When Ba4Mn3O10 (space group Cmce, no. 64) is calculated with r²SCAN, the max. atomic moment is 2.43 μ_B, the magnetic polarization J is 0.00 T and the energy of the lowest non-ferromagnetic order relative to the ferromagnetic state is -38 meV per magnetic atom. Experimentally, Ba4Mn3O10 (Cmce) has an ordered moment of 2.23 μB (orthorhombic, zigzag chains of face-sharing trimers, powder, for Mn, neutron diffraction).
We ran r²SCAN on Ta2Fe7 (space group Fmmm) and found that its max. atomic moment is 2.58 μ_B, its magnetic polarization J is 1.52 T, its absolute DOS spin polarization at EF is 11 % and its energy of the lowest non-ferromagnetic order relative to the ferromagnetic state is 60 meV per magnetic atom.
When Cs2MnF8 (space group Pnma, no. 62) is calculated with r²SCAN+rVV10 (remark: the magnetic order is undecided), the max. atomic moment is 1.32 μ_B, the magnetic polarization J is 0.06 T and the energy of the lowest non-ferromagnetic order relative to the ferromagnetic state is 0.0 meV per magnetic atom.
We ran r²SCAN+U on SrCu23O24 (space group P-1, no. 2) and found that its max. atomic moment is 0.64 μ_B, its magnetic polarization J is 0.00 T and its energy of the lowest non-ferromagnetic order relative to the ferromagnetic state is -50 meV per magnetic atom.
When Ti5Hg3 (space group Cmmm, no. 65) is calculated with r²SCAN, the max. atomic moment is 1.08 μ_B, the magnetic polarization J is 0.54 T, the absolute DOS spin polarization at EF is 14 % and the energy of the lowest non-ferromagnetic order relative to the ferromagnetic state is 12 meV per magnetic atom.
We ran r²SCAN on HfTiAl (space group P63/mmc, no. 194) and found that its max. atomic moment is 0.75 μ_B, its magnetic polarization J is 0.00 T, its absolute DOS spin polarization at EF is 0.00 % and its energy of the lowest non-ferromagnetic order relative to the ferromagnetic state is -24 meV per magnetic atom.
We ran r²SCAN on Ni6GaSi (space group P4/mmm, no. 123) and found that its max. atomic moment is 0.27 μ_B, its magnetic polarization J is 0.17 T, its absolute DOS spin polarization at EF is 74 % and its energy of the lowest non-ferromagnetic order relative to the ferromagnetic state is 13 meV per magnetic atom.
We ran r²SCAN on Ni5Cu6 (space group C2/m, no. 12) (remark: the magnetic order is undecided) and found that its max. atomic moment is 0.48 μ_B, its magnetic polarization J is 0.18 T, its absolute DOS spin polarization at EF is 58 % and its energy of the lowest non-ferromagnetic order relative to the ferromagnetic state is 1 meV per magnetic atom.